Calculated properties

[LDA] Fe2PtNi9 (P4/mmm), -2% uniaxial strain along [100]: magnetic moment = 0.95 μ_B/atom
[PBEsol] hexagonal NdFeNi4 (P-6m2, #187), -3.6% uniaxial strain along [0001], other dimensions held: magnetic moment = 1.07 μ_B/atom; vs measured: unstrained NdFeNi4 (P6/mmm): saturation moment per atom 0.895 μB
[revPBE] rhombohedral Ru2CoNi (R-3m, #166): magnetic moment = 0.25 μ_B/atom
[LDA] CoNi (Fd-3m): magnetic moment = 1.12 μ_B/atom; vs measured: Co0.5Ni0.5 (alloy, fcc, Fm-3m): saturation moment per atom 1.173 μB (298 K)
[PBE] MnFe2Si (Fm-3m): magnetic moment = 0.75 μ_B/atom; vs measured: saturation moment per atom 0.625 μB (isothermal magnetization at 100 K)
[LDA] orthorhombic TiVO4 (Cmmm, #65): magnetic moment = 0.16 μ_B/atom
[PBE0] rhombohedral ZnNi3O4 (R-3m, #166): magnetic moment = 0.00 μ_B/atom
[r2SCAN] orthorhombic Lu3CoO6 (Cmc2_1, #36): magnetic moment = 0.40 μ_B/atom
[PBE+U] triclinic Y2CoGe2O8 (P1, #1): magnetic moment = 0.00 μ_B/atom
[PBE] orthorhombic CsFeS2 (Immm, #71), +1.5% biaxial strain in the (001) plane: magnetic moment = 0.00 μ_B/atom
[PBEsol] cubic TiCo (Pm-3m, #221), -3% biaxial strain in the (001) plane (remark: not the ground state; doubtful): magnetic moment = 0.21 μ_B/atom
[r2SCAN] Cs2Cr6O13 (C2/m): magnetic moment = 0.57 μ_B/atom
[r2SCAN] orthorhombic AgBiMn2O6 (Cmmm, #65): magnetic moment = 0.60 μ_B/atom
[PBEsol] cubic MnFeAuAl (F-43m, #216): magnetic moment = 1.22 μ_B/atom
[r2SCAN] fluorite-type chromium(II) hydride, on the lattice of VH2: magnetic moment = 1.06 μ_B/atom
[PBEsol] monoclinic HfVTi2O8 (P2, #3): magnetic moment = 0.08 μ_B/atom